PBEsol predicts that Ni1 Pt1 Y2 [#123] has a density of electronic states g(E) within roughly 0.2 eV on either side of the Fermi level of 0.638 states/eV per atom, an isotropic shear modulus μ (Hill approximation) of 40.25 GPa, a Young's modulus (Voigt–Reuss–Hill average) of 107.2 GPa, an elastic constant C11 of 165.6 GPa, an elastic constant C12 of 73.65 GPa and an elastic constant C13 of 78.87 GPa. PBEsol gives In3 Rh1 Sc3 Si2 [#189] (remark: doubtful) a density of electronic states g(E) within roughly 0.2 eV on either side of the Fermi level of 0.326 states/eV per atom. r2SCAN gives Ti2WNi [Fm-3m] (+0.5% uniaxial strain along [001]) a density of electronic states g(E) within roughly 0.2 eV on either side of the Fermi level of 0.444 states/eV per atom, an average Fermi velocity of 3.205 10⁵ m/s, an E_strained − E_unstrained of 0.262 meV/atom and a σ (uniaxial, tension positive) of 1.149 GPa. r2SCAN+SOC predicts that rock-salt TaC [Fm-3m] (+4.5% uniaxial strain along [110], other dimensions held) has a density of electronic states g(E) within roughly 0.2 eV on either side of the Fermi level of 0.317 states/eV per atom, an average Fermi velocity of 9.454 10⁵ m/s, a polarization-averaged intraband plasma energy of 8.129 eV, a direction-averaged resistivity scaling figure of merit (ρ0λ) of 7.237 10⁻¹⁶ Ω m², an E_strained − E_unstrained of 38.47 meV/atom and a σ (uniaxial, tension positive) of 23.84 GPa. In experiments on unstrained TaC (Fm-3m), the plasma energy is 7.9 eV (fit to optical phase data). rSCAN gives CGe7 [Pmm2] a density of electronic states g(E) within roughly 0.2 eV on either side of the Fermi level of 0.049 states/eV per atom. PBEsol gives Cr1 Fe1 V2 [#225] a density of electronic states g(E) within roughly 0.2 eV on either side of the Fermi level of 0.506 states/eV per atom and an average Fermi velocity of 2.805 10⁵ m/s. LDA gives Al1 Si2 Zr6 [#189] a density of electronic states g(E) within roughly 0.2 eV on either side of the Fermi level of 1.121 states/eV per atom. HSE06 predicts that Sr1 Zn2 [#129] has a density of electronic states g(E) within roughly 0.2 eV on either side of the Fermi level of 0.546 states/eV per atom. LAK gives Au2 Ca1 Ga2 Sr1 [#164] (uniaxial strain ∥ [1-100]: +1.5%) a density of electronic states g(E) within roughly 0.2 eV on either side of the Fermi level of 0.472 states/eV per atom. r2SCAN predicts that Ba1 Cu1 Fe1 O5 Y1 [#99] (uniaxial strain ∥ [001]: +1%) (remark: not the ground state) has a density of electronic states g(E) within roughly 0.2 eV on either side of the Fermi level of 0.109 states/eV per atom, a spin polarisation near the Fermi level of 33.26 %, a maximum local spin moment of 3.789 Bohr magnetons, an E_strained − E_unstrained of 0.326 meV/atom and a σ (uniaxial, tension positive) of 0.789 GPa. mBEEF predicts that Cu1 In5 Zr1 [#123] has a density of electronic states g(E) within roughly 0.2 eV on either side of the Fermi level of 0.433 states/eV per atom. PBEsol predicts that InAl4N2As3 [R3m] (on the lattice of InGa4N2As3) has a density of electronic states g(E) within roughly 0.2 eV on either side of the Fermi level of 0.079 states/eV per atom. HSE06 predicts that Sc2ZnIn [P4/mmm] (+6.75% shear strain between [100] and [001]) has a density of electronic states g(E) within roughly 0.2 eV on either side of the Fermi level of 0.506 states/eV per atom, an average Fermi velocity of 4.171 10⁵ m/s, an E_strained − E_unstrained of 23.04 meV/atom and a tangential stress of 5.270 GPa. mBEEF gives Au6 Sb1 Sn1 [#225] a density of electronic states g(E) within roughly 0.2 eV on either side of the Fermi level of 0.327 states/eV per atom. PBEsol predicts that Al2 In6 O1 [#225] has a density of electronic states g(E) within roughly 0.2 eV on either side of the Fermi level of 0.470 states/eV per atom. PBEsol predicts that Al1 Au1 Ti1 [#107] has a density of electronic states g(E) within roughly 0.2 eV on either side of the Fermi level of 0.549 states/eV per atom, an average Fermi velocity of 3.964 10⁵ m/s, an isotropic shear modulus μ (Hill approximation) of 61.43 GPa, a Young's modulus (Voigt–Reuss–Hill average) of 161.0 GPa, an elastic constant C11 of 199.3 GPa and an elastic constant C12 of 102.0 GPa. PBEsol predicts that Hg4 S2 Se1 Te1 [#12] (fixed Pb4S2SeTe cell) (remark: doubtful: a control may not isolate what it is meant to, or may not be quite as described) has a density of electronic states g(E) within roughly 0.2 eV on either side of the Fermi level of 0.355 states/eV per atom. LDA predicts that Ga1 In3 Se2 Y4 [#6] (uniaxial strain ∥ [010]: +0.8%) has a density of electronic states g(E) within roughly 0.2 eV on either side of the Fermi level of 0.239 states/eV per atom. HSE06 predicts that Au1 Ge1 P1 [#156] has a density of electronic states g(E) within roughly 0.2 eV on either side of the Fermi level of 0.290 states/eV per atom, an average Fermi velocity of 11.48 10⁵ m/s, an isotropic shear modulus μ (Hill approximation) of 23.62 GPa, a Young's modulus (Voigt–Reuss–Hill average) of 65.79 GPa, an elastic constant C11 of 145.9 GPa and an elastic constant C12 of 75.88 GPa. PBEsol predicts that In2 Pd1 Zr1 [#123] has a density of electronic states g(E) within roughly 0.2 eV on either side of the Fermi level of 0.415 states/eV per atom, an average Fermi velocity of 5.984 10⁵ m/s, an isotropic shear modulus μ (Hill approximation) of 47.20 GPa, a Young's modulus (Voigt–Reuss–Hill average) of 125.0 GPa, an elastic constant C11 of 162.3 GPa and an elastic constant C12 of 89.77 GPa. r2SCAN gives Nb1 Ni2 [#71] a density of electronic states g(E) within roughly 0.2 eV on either side of the Fermi level of 0.692 states/eV per atom and an average Fermi velocity of 3.763 10⁵ m/s. revTPSS gives As1 Cu3 S1 Se3 [#160] (under 4 GPa) a density of electronic states g(E) within roughly 0.2 eV on either side of the Fermi level of 0.323 states/eV per atom. HISS predicts that Ge1 W3 [#123] has a density of electronic states g(E) within roughly 0.2 eV on either side of the Fermi level of 0.476 states/eV per atom and an average Fermi velocity of 6.021 10⁵ m/s. rMS-RPBEl gives Lu3 Mg1 O1 [#47] (fixed MgSc3O cell) a density of electronic states g(E) within roughly 0.2 eV on either side of the Fermi level of 0.670 states/eV per atom. LDA predicts that VCuAl2 [P4/mmm] (on the lattice of VPtAl2) has a density of electronic states g(E) within roughly 0.2 eV on either side of the Fermi level of 0.458 states/eV per atom and an average Fermi velocity of 3.615 10⁵ m/s. PBEsol+SOC predicts that Pd3Rh [Pm-3m] (on the lattice of Pd3Ag) has a density of electronic states g(E) within roughly 0.2 eV on either side of the Fermi level of 1.963 states/eV per atom. r2SCAN predicts that TaNiCo [P63/mmc] has a density of electronic states g(E) within roughly 0.2 eV on either side of the Fermi level of 0.724 states/eV per atom, an isotropic shear modulus μ (Hill approximation) of 56.71 GPa, a Young's modulus (Voigt–Reuss–Hill average) of 157.9 GPa, an elastic constant C11 of 348.8 GPa, an elastic constant C12 of 250.6 GPa and an elastic constant C13 of 139.8 GPa. PBEsol gives Li [Im-3m] (+1.2% uniaxial strain along [001]) a density of electronic states g(E) within roughly 0.2 eV on either side of the Fermi level of 0.481 states/eV per atom, an average Fermi velocity of 8.361 10⁵ m/s, a polarization-averaged intraband plasma energy of 6.722 eV, a Drude ħω_p (ab-plane component) of 6.728 eV, a Drude plasma frequency for light polarized along c of 6.711 eV and a direction-averaged resistivity scaling figure of merit (ρ0λ) of 9.402 10⁻¹⁶ Ω m². Experimentally, unstrained Li (Im-3m) has a plasma energy of 6.4 eV (by fitting optical data) and a plasma energy of 6.4 eV (Drude fit to optical data). r2SCAN+rVV10 predicts that Hf1 Se2 Te2 Zr1 [#164] (-1% (0001) biaxial strain) has a density of electronic states g(E) within roughly 0.2 eV on either side of the Fermi level of 0.216 states/eV per atom. MGGAC predicts that face-centered cubic iridium (uniaxial strain ∥ [111]: -0.75%) has a density of electronic states g(E) within roughly 0.2 eV on either side of the Fermi level of 0.887 states/eV per atom, an average Fermi velocity of 8.005 10⁵ m/s, a polarization-averaged intraband plasma energy of 10.61 eV, a Drude ħω_p (ab-plane component) of 10.60 eV, a Drude plasma frequency for light polarized along c of 10.63 eV and a direction-averaged resistivity scaling figure of merit (ρ0λ) of 3.801 10⁻¹⁶ Ω m². Experimentally, Ir (Fm-3m) has a product of resistivity and mean free path of 3.8 10⁻¹⁶ Ω m² (film, 295 K, by Fuchs' model, Fuchs-Sondheimer fit of resistivity against thickness). PBEsol predicts that SrRuIrO6 [P312] has a density of electronic states g(E) within roughly 0.2 eV on either side of the Fermi level of 0.461 states/eV per atom, a spin polarisation near the Fermi level of 45.15 %, an isotropic shear modulus μ (Hill approximation) of 37.24 GPa, a Young's modulus (Voigt–Reuss–Hill average) of 99.25 GPa, an elastic constant C11 of 219.0 GPa and an elastic constant C12 of 141.4 GPa. r2SCAN predicts that Hf1 Ta2 W3 [#35] has a density of electronic states g(E) within roughly 0.2 eV on either side of the Fermi level of 0.848 states/eV per atom, a polarization-averaged intraband plasma energy of 5.767 eV and a direction-averaged resistivity scaling figure of merit (ρ0λ) of 8.450 10⁻¹⁶ Ω m².